Within optB86b-vdW, rubidium chlorate (RbClO<sub>3</sub>) (R3m) is found to have a unit-cell edge length a of 6.047 Å and a unit-cell parameter c of 8.079 Å. Measurements on it find a = 6.089, c = 8.174 Å.
rock-salt thulium(II) telluride (Fm-3m) (4f electrons not frozen in the core) was studied in r2SCAN0, where its formation energy equals -1.7 eV per atom.
Within DFT-HSE06, LiNO3 (No. 167) is found to have a theoretical minimum direct band gap of 5.67 eV.
Ga<sub>4</sub>SnS<sub>7</sub> (Pc) was studied in DFT-PBEsol, where its mean atomic volume equals 23 A^3/atom. When Ga4SnS7 (Pc) is measured, the volume is 22.91 Å³/atom (293 K, diffraction).
BaV6O11 (P63/mmc) was studied in PBE0, where its unit-cell edge length a equals 5.826 Å and its unit-cell parameter c equals 13.298 Å.
Within SCAN, B2 MgAg is found to have a bulk modulus B of 76 GPa. Experimentally, it has a bulk modulus of 67.6 GPa (beta', single crystal, 150 K, from single-crystal elastic constants).
Within DFT-HSE06, Fe3Si (Fm-3m) is found to have a θ<sub>D</sub> of 493 K. When it is measured, the Debye temperature is 435 K.
orthorhombic calcium metastannate was studied in HSE06, corrected for spin-orbit coupling, where its formation energy equals -2.3 eV per atom.